DFT results

Ni1 O4 Sn1 Zn1 (Imma)
functional: PBE+U
volume per atom: 12 Å³/atom

SrZrO3 (SZO) (P4mm), at 5 GPa
functional: DFT-PBE
volume per atom: 14 Å³/atom
measured: SrZrO3 (Pnma) at ambient pressure: volume 13.79 Å³/atom (diffraction)

Bi2 N1 P1 Sr4 (Amm2)
functional: r2SCAN+D3(BJ)
volume per atom: 30 Å³/atom

As1 Ga5 P4 (R3m), at 1 GPa
functional: MACE-MPA-0+D3(BJ) (machine-learned potential)
volume per atom: 20 Å³/atom

As2 Ga5 In2 Sb5 (Cm)
functional: DFT-PBEsol
volume per atom: 28 Å³/atom

Ge1 O6 Si2 (C222), uniaxially strained by -1.5% along [001]
functional: DFT (LDA)
volume per atom: 14 Å³/atom

Ge1 O6 Sr2 Zr1 (Fm-3m), at 5 GPa
functional: MACE-MPA-0 (machine-learned potential)
volume per atom: 12 Å³/atom

Al1 O4 Rb1 Si1 (P63), uniaxially strained by -3% along [11-20]
functional: DFT-PBE
volume per atom: 15 Å³/atom

Cd1 O2 Se1 Zr1 (P4/mmm)
functional: DFT-PBEsol
volume per atom: 18 Å³/atom

La8 Te1 (P-62m), under biaxial strain of +3% in the (11-20) plane
functional: DFT-PBEsol
volume per atom: 35 Å³/atom

WP2 (tungsten diphosphide) (C2/m), under biaxial strain of -1% in the (100) plane
functional: PET-OMat-S (machine-learned potential)
volume per atom: 15 Å³/atom
measured: unstrained WP2 (C2/m): volume 14.60 Å³/atom (diffraction)

Nb1 Se1 Te1 (P-6m2)
functional: vdW-DF2
volume per atom: 29 Å³/atom

Cu1 Li1 O6 V2 (C2/c)
functional: PBE+U
volume per atom: 16 Å³/atom

ZnSO4 (zinc sulphate) (I-4)
functional: DFT-PBEsol
volume per atom: 15 Å³/atom
measured: ZnSO4 (Pnma): volume 11.55 Å³/atom (diffraction)

SnHfSe4 (Cmmm)
functional: PET-OMAD-S (machine-learned potential)
volume per atom: 26 Å³/atom

PdNiSi2 (Pmn21), -0.5% biaxial strain in the (100) plane
functional: SevenNet-l3i5 (machine-learned potential)
volume per atom: 14 Å³/atom